Calculated properties

| compound | space group | case | theory | remark | result | measured |
|---|---|---|---|---|---|---|
| PtLi3Sn4 | P2/m | on the lattice of PtCu3Sn4 | DFT (LDA) | - | near-Fermi-level density of states (DOS, window half-width ≈ 0.2 eV) 0.351 states/eV per atom | - |
| TiKS₂ | R3̄m | - | DFT (PBEsol) | - | near-Fermi-level density of states (DOS, window half-width ≈ 0.2 eV) 0.518 states/eV per atom; average Fermi velocity 2.093 10⁵ m/s; spin polarization near the Fermi level 44.45 %; maximum spin magnetic moment on a single atom 0.594 Bohr magnetons | - |
| PtHfTe₄ | P2/m | - | rVV10 | - | near-Fermi-level density of states (DOS, window half-width ≈ 0.2 eV) 0.397 states/eV per atom | - |
| AgCuNiSn | Pmm2 | +3% uniaxial strain along [001], other dimensions held | vdW-DF-C09 | - | near-Fermi-level density of states (DOS, window half-width ≈ 0.2 eV) 0.449 states/eV per atom | - |
| NiPt₃GeSi₃ | Pm | - | DFT (PBEsol) | - | near-Fermi-level density of states (DOS, window half-width ≈ 0.2 eV) 0.283 states/eV per atom | - |
| NbInS₃ | - | 2D sheet, in-plane strain: +0.75%, biaxial | PBEsol+SOC | doubtful | near-Fermi-level density of states (DOS, window half-width ≈ 0.2 eV) 0.367 states/eV per atom | - |
| CoTa₂ | I4/mcm | - | SCAN | - | near-Fermi-level density of states (DOS, window half-width ≈ 0.2 eV) 0.837 states/eV per atom | - |
| Ti₂CN | R3̄m | same cell size and shape as Hf₂CN | DFT (PBEsol) | - | near-Fermi-level density of states (DOS, window half-width ≈ 0.2 eV) 0.442 states/eV per atom; average Fermi velocity 4.712 10⁵ m/s | - |
| NbMoN₂ | P6̄m2 | +2.25% [0001]/[112̄0] shear strain | DFT (PBEsol) | - | near-Fermi-level density of states (DOS, window half-width ≈ 0.2 eV) 0.437 states/eV per atom; average Fermi velocity 4.036 10⁵ m/s; strain energy per atom 1.659 meV/atom; τ 2.461 GPa | - |
| cobalt (Co) | Fm3̄m | - | DFT (r2SCAN) | - | near-Fermi-level density of states (DOS, window half-width ≈ 0.2 eV) 0.649 states/eV per atom; average Fermi velocity 5.538 10⁵ m/s; spin polarization near the Fermi level -61.74 %; maximum spin magnetic moment on a single atom 2.015 Bohr magnetons | Co (cubic close-packed (fcc), nanocrystalline, Fm-3m): ordered moment 1.8 μB (film, 21.6 nm, for Co, 300 K, SQUID magnetometry) |
| NaHg2 | Fd-3m | at 2.5 GPa | DFT (PBE) | doubtful | near-Fermi-level density of states (DOS, window half-width ≈ 0.2 eV) 0.345 states/eV per atom | - |
| Co3NiSi4 | R3 | +2% biaxial strain in the (11-20) plane, other dimensions held | DFT (PBEsol) | - | near-Fermi-level density of states (DOS, window half-width ≈ 0.2 eV) 0.407 states/eV per atom; mean in-plane normal stress in the tension-positive convention 9.748 GPa | - |